First-principles data

KTlInTaSe4 (I222, #23) by N12 (remark: doubtful) → hole conductivity effective mass (directional harmonic mean) 0.899 mₑ
CsTlSe (C2/m, #12) by PET-OMat-S (machine-learned potential) → mean atomic volume 43.8 Å^3/atom
In2S3 (C2/m, #12) by PET-OMAD-S (machine-learned potential) → mean atomic volume 22.7 Å^3/atom; vs measured: In2S3 (R-3c): volume = 21.83 Å³/atom (diffraction)
ScAl2Si (Cmcm) by PET-MAD-S 1.6 (machine-learned potential) (remark: without LO-TO splitting) → ω_max(Γ) 368 cm⁻¹